DFT results

[BEEF-vdW] Ag6Si in P4/mmm: volume = 18.9 Å³ per atom
[DFT-r2SCAN] ZrTaV4 in Cm: volume = 15.7 Å³ per atom
[SevenNet-l3i5 (machine-learned potential)] Ru3CuGa4 in R-3m: volume = 13.9 Å³ per atom
[MS-PBEl] AuSi4 in Ccce: volume = 15.9 Å³ per atom
[GFN1-xTB (tight binding)] W2TiS5Te in Cm, -0.5% biaxial strain in the (001) plane (remark: doubtful: it relaxed to a cell whose proportions differ from the given one's by over 8%): volume = 17.1 Å³ per atom
[DFT-r2SCAN] ordered CsCd0.5Zn0.5F3 in P4/mmm, ordering with P4/mmm symmetry, 67% of pairs unlike: volume = 16.5 Å³ per atom
[rev-vdW-DF2] InB2N2As in Fmm2: volume = 13.6 Å³ per atom
[MACE-MPA-0 (machine-learned potential)] RhCo3Ag3Cu in P-4m2: volume = 14.2 Å³ per atom
[HSE06+D3] C18H12 in C2/c, at 1 GPa: volume = 8.9 Å³ per atom; vs experiment: C18H12 (C2/c) at ambient pressure: volume 9.49 Å³/atom (125 K, diffraction)
[DFT-r2SCAN] In4Al2Sb3As3 in P-4m2, biaxial ε∥ = +1.2%, (001) plane: volume = 30.1 Å³ per atom
[DFT-HSE06] HfNbMnFe in F-43m: volume = 14.6 Å³ per atom
[r²SCAN+D4] CsCdCO3F in P-6m2: volume = 15.7 Å³ per atom
[PET-OMat-S (machine-learned potential)] Nb7Ge in I4/mmm, ε_[110] = +1.5%, uniaxial: volume = 18.1 Å³ per atom
[DFT-r2SCAN] Pt4Cu3Al in I4/mmm, biaxial ε∥ = -2%, (001) plane: volume = 13.5 Å³ per atom
[DFT-PBEsol] SrCuFe2F8 in Cmmm: volume = 13.5 Å³ per atom
[DFT-r2SCAN] Pd5ZnBi in P4/mmm, +2% biaxial strain in the (001) plane: volume = 17.3 Å³ per atom
[rVV10] C7H5Bi in Pc: volume = 12.0 Å³ per atom
[EAM (force field)] Fe5Co2Ni5 in C2/m: volume = 11.3 Å³ per atom
[DFT-HSE06] CsYHgSe3 in Cmcm, ε_[010] = -0.75%, uniaxial: volume = 32.0 Å³ per atom; vs experiment: unstrained CsYHgSe3 (Cmcm): volume 30.65 Å³/atom (153 K, diffraction)
[PET-OMat-S (machine-learned potential)] CdSiAs2 in Pmn21: volume = 25.3 Å³ per atom
[DFT-PBEsol] In2Al4N3As3 in Cm: volume = 17.4 Å³ per atom
[PET-OMAD-S (machine-learned potential)] ordered CdBe2Se1.5Te1.5 in P3m1: volume = 23.0 Å³ per atom
[PET-OMAD-S+D3(BJ) (machine-learned potential)] InAlSe3 in Cmc21, biaxial ε∥ = +1.5%, (010) plane: volume = 24.5 Å³ per atom
[r²SCAN+D3(BJ)] C6Cl4S4 in P21/c, ε_[001] = +1.2%, uniaxial: volume = 20.1 Å³ per atom
[DFT-r2SCAN] In2Rh in I4/mcm: volume = 20.2 Å³ per atom
[HSE12s] BaCuO2 in Cmmm, ε_[010] = +1.6%, uniaxial: volume = 15.2 Å³ per atom
[PET-OMat-S+D3(BJ) (machine-learned potential)] HfSn2PtSe8 in P2/m: volume = 24.3 Å³ per atom
[r²SCAN+D3(BJ)] TiS2 in Pa-3: volume = 17.7 Å³ per atom; vs experiment: TiS2 (C2/m): volume 39.12 Å³/atom (diffraction)
[DFT-PBEsol] Pt3ZnPbSb in Cm: volume = 19.3 Å³ per atom
[DFT-PBEsol] MnFe3Sn4 in R3: volume = 15.8 Å³ per atom
[DFT-r2SCAN] HfZrTi2Ni2Ru2 in P-4m2: volume = 15.4 Å³ per atom
[PBE+U] KVWO6 in Ima2: volume = 14.9 Å³ per atom